We ran DFT-r2SCAN on tetragonal SnSi4CGe4 [I-4m2, tetragonal] (+2.25% shear strain between [110] and [001]) and found that its calculated electronic band gap is 0.00 eV.
We ran evGW@r2SCAN on ferroelectric LiNbO3 [R3c] and found that its calculated electronic band gap is 5.72 eV. Measurements on LiNbO3 (R3c) find an optical gap of 3.7 eV (298 K).
When monoclinic C2CdN2Se2 [P2_1/c, monoclinic] is calculated with HSE06+D3(BJ), the volume per atom is 19.7 A^3/atom.
We ran DFT (LDA) on monoclinic Pt2ZrS6 [C2/m, monoclinic] and found that its directional harmonic mean hole mass ⟨1/m_h*⟩⁻¹ is 1.926 m_0.
We ran DFT-PBEsol on ZnP2 [R3m] (-0.5% biaxial strain in the (11-20) plane) and found that its volume per atom is 15.3 A^3/atom. In experiments on unstrained ZnP2 (P43212), the volume is 19.82 Å³/atom (diffraction).
We ran DFT-HSE06 on rhombohedral PoSe2 [R-3m, rhombohedral] and found that its calculated electronic band gap is 0.65 eV.
We ran r2SCAN+SOC on La2BiTe [Cmme] (+0.75% biaxial strain in the (001) plane) and found that its near-Fermi-level density of states (DOS, window half-width ≈ 0.4 eV) is 0.526 states/eV per atom.
When trigonal Mo3S2Te4 [P3m1, trigonal] (at 4.5 GPa) is calculated with rev-vdW-DF2, the volume per atom is 21.5 A^3/atom.
When tetragonal Pd6MnHf [P4/mmm, tetragonal] is calculated with PET-OMat-S (machine-learned potential), the wavenumber of the lowest-lying optical phonon at the Brillouin zone centre (negative if imaginary) is 97.52 cm-1.
We ran DFT-PBEsol on orthorhombic Zr3HfBa6O14 [Amm2, orthorhombic] and found that its electron effective mass is 0.52 m_0.
We ran mBJ on LiVSe2 [R3m] (+1.5% biaxial strain in the (0001) plane) and found that its calculated direct band gap is 0.550 eV.
When Al2SeSCl2 [Pm] (+2.4% uniaxial strain along [010], other dimensions held) is calculated with LDA (VWN), the calculated electronic band gap is 3.17 eV.